First-principles data

Within HSE06@PBE, an isolated sheet of gamma-GaSe (4L) is found to have a calculated band gap Eg of 1.78 eV. In experiments on GaSe (R3m), the band gap is 3.0 eV (film, doped, 2 layers, 77 K, Scanning tunnelling spectroscopy).
A N-on-P substitution in zinc-blende AlP (1 in every 16 substituted) was studied in DFT (PBE), where its calculated maximum bandgap in the neighbourhood of the Fermi energy equals 1.400 eV and its calculated electronic gap between occupied and empty levels equals 1.400 eV. When undoped AlP (F-43m) is measured, the band gap is 2.5 eV (4 K, excitonic edge of the indirect gap).
Within DFT (PBE), a neutral O vacancy defect (next to 1 Ge) in tetragonal ordered HfGe0.5Si0.5O4 in No. 82 (24 atoms per supercell) is found to have a calculated maximum bandgap in the neighbourhood of the Fermi energy of 3.117 eV and a calculated electronic gap between occupied and empty levels of 3.117 eV.
Within r2SCAN meta-GGA, a neutral Al vacancy defect in WZ AlAs (36 atoms per supercell) (remark: doubtful: the moment doesn't fit the electron count, so bands are partly filled on this k-mesh) is found to have a net μ_spin per cell of 1.5 Bohr magnetons and a largest local magnetic moment (spin contribution) of 0.299 Bohr magnetons.
A neutral O vacancy defect (site 3 of 3) in orthorhombic ordered Ge0.25Si0.75O2 in No. 65 (24-atom host supercell, chemical potentials taken from the elemental phases) was studied in PBEsol+D3(BJ) (remark: doubtful: it includes the strain energy of another functional's geometry), where its formation energy E_f equals 6.52 eV.
orthorhombic Fe3Co4Ni5 in No. 25 was studied in MACE-MPA-0 (machine-learned potential), where its modulus of rigidity (Hill average) equals 87.74 GPa, its modulus of elasticity (Hill average) equals 227.4 GPa and its ν_VRH equals 0.296.
Within DFT (PBEsol), a (100)-oriented slab of MgFeF4 (t_film ≈ 10 Å, surface ∥ parent {110}_tet, Cl replacing the outermost F) is found to have a mean nearest-neighbour (NN) spacing of 2.051 Å, a thickness t measured between outermost atomic centres of 10.41 Å and a dNN between a substituted site and the rest of the film of 2.327 Å.
The (100) face of orthorhombic ordered ZnS0.8Se0.2 in No. 44 (7.7 Å thin film) was studied in DFT-LDA, where its calculated lowest direct band-gap energy E_dir equals 2.243 eV.
Pb substituting for Ga in AgGaTe2 in I-42d (1 in 8) was studied in DFT (PBEsol) (remark: doubtful), where its net μ_spin per cell equals 0.495 Bohr magnetons and its largest local magnetic moment (spin contribution) equals 0.041 Bohr magnetons.
A Mn-on-Cd substitution (site 5 of 6) in trigonal Cd3S2Se in No. 156 (1 in every 18 substituted) was studied in DFT (PBE) (remark: doubtful), where its net μ_spin per cell equals 5 Bohr magnetons.
The (110) surface of rock-salt SnAs in Fm-3m (12.1 Å film) was studied in PBEsol+D3(BJ) (remark: doubtful: it includes the strain energy of another functional's geometry), where its surface energy equals 0.95 J/m².
A neutral S vacancy defect (next to 3 Zr) in trigonal ordered Zr0.5Ti0.5S2 in No. 164 (24-atom host supercell, chemical potentials taken from the elemental phases) was studied in DFT-LDA (remark: doubtful: it includes the strain energy of another functional's geometry), where its formation energy E_f equals 3.82 eV.
The (11-20) face of rhombohedral HfSiC2 in No. 160 (6.6 Å thin film) was studied in DFT (PBE), where its calculated lowest direct band-gap energy E_dir equals 0.842 eV.
Within DFT (PBE), orthorhombic TaWMo2Si8 in No. 35 is found to have an average DOS within approximately ±0.4 eV of the Fermi level of 0.237 states/eV per atom.
An isolated sheet of Sb3GaSe4Te2 was studied in HSE06 hybrid DFT (remark: doubtful: this k-mesh is coarse for a metal), where its IP equals 5.02 eV.
Within vdW-DF2, the (110) surface of Sn in Ia-3 (8.4 Å film, hydrogen-capped) (remark: doubtful: the gap is so narrow that the bands may be crossed or inverted) is found to have a calculated lowest direct band-gap energy E_dir of 0.015 eV. In experiments on bulk Sn (Fd-3m), the band gap is 0 eV (at an unstated temperature).
Within DFT (PBEsol), the (010) surface of HfTi3N2 in Amm2 (13.9 Å film) is found to have a surface energy of 2.41 J/m².
The (10-10) face of hexagonal ScAgGe in No. 189 (3.9 Å thin film) was studied in r2SCAN meta-GGA, where its WF equals 3.96 eV.
Within DFT (PBE), a (111)-oriented slab of Pt (thickness of about 9 Å, with substitution of the outermost Pt by Rh) is found to have a mean nearest-neighbour (NN) spacing of 2.731 Å, a thickness t measured between outermost atomic centres of 6.702 Å and a dNN between a substituted site and the rest of the film of 2.731 Å.
Within DFT (PBE), neutral Te on the Se site (site 1 of 2) in trigonal ordered W0.25Mo0.75Se0.5Te1.5 in No. 156 (36-atom host supercell, chemical potentials taken from the elemental phases) (remark: doubtful: it includes the strain energy of another functional's geometry) is found to have a formation energy E_f of 0.58 eV.
The (001) face of orthorhombic TiAl4 in No. 71 (14.0 Å thin film) was studied in DFT-LDA (remark: doubtful: it includes the strain energy of another functional's geometry), where its surface energy equals 1.54 J/m².
Within r2SCAN meta-GGA, Al2Cu in P-3m1 is found to have an average DOS within approximately ±0.4 eV of the Fermi level of 0.250 states/eV per atom.
Mn at a substitutional site in hcp Co (1 in every 36 substituted) was studied in DFT (PBEsol), where its lattice parameter along the a axis equals 2.459 Å, its lattice constant c equals 3.978 Å, its mean dopant–neighbour distance over the 12 closest atoms equals 2.469 Å and its per-atom volume change ΔV/V0 equals 0.298 %.
monoclinic MoSSe in No. 6 was studied in PBE+D3(BJ), where its mean spacing of neighbouring layers equals 6.214 Å.
Within PBE0@PBE, neutral S on the Pt site in tetragonal PtS ((001)-oriented, in-plane biaxial strain of -0.75%, supercell size 32 atoms) is found to have a calculated maximum bandgap in the neighbourhood of the Fermi energy of 1.790 eV and a calculated electronic gap between occupied and empty levels of 1.790 eV. When undoped PtS (P42/mmc) is measured, the optical gap is 1.4 eV (at an unstated temperature, by diffuse reflectance).
The (010) face of orthorhombic Pt5NiSi3 in No. 38 (5.6 Å thin film) was studied in DFT (PBE) (remark: doubtful: it includes the strain energy of another functional's geometry), where its surface energy equals 1.57 J/m².
Within PBE+D3(BJ), the (100) face of tetragonal Ga3AsSb2 in No. 119 (6.3 Å thin film) (remark: doubtful) is found to have a WF of 4.54 eV.
monoclinic ordered In0.5Ga0.5B3N2P2 in No. 8 was studied in DFT (PBEsol), where its atomic volume equals 11.5 Å³/atom.
Within DFT (PBE), a neutral Ti vacancy defect in orthorhombic GeTiO4 in No. 65 (24 atoms per supercell) (remark: doubtful: the moment doesn't fit the electron count, so bands are partly filled on this k-mesh) is found to have a net μ_spin per cell of 3.486 Bohr magnetons and a largest local magnetic moment (spin contribution) of 0.420 Bohr magnetons.
YScAl2N4 in Pmm2 was studied in WC, where its hole effective mass mh* harmonically averaged over directions equals 0.439 m₀.
cubic GdSb in No. 225 was studied in DFT (PBEsol) (remark: doubtful), where its average DOS within approximately ±0.2 eV of the Fermi level equals 0.150 states/eV per atom and its degree of spin polarisation around EF equals 16.11 %.
Within DFT (PBEsol), monoclinic ordered Sn0.125Ge0.125Si0.75O2 in No. 5 is found to have a modulus of rigidity (Hill average) of 27.80 GPa, a modulus of elasticity (Hill average) of 49.31 GPa, a frequency of the highest optical mode at Γ in the computed cell of 1179 1/cm, a ΔH_mix relative to GeSi3O8 (C2) and SnSi3O8 (C2) of 0.785 meV atom⁻¹, a ν_VRH of -0.113 and a longitudinal wave speed cL in a polycrystal of 4.254 km/s.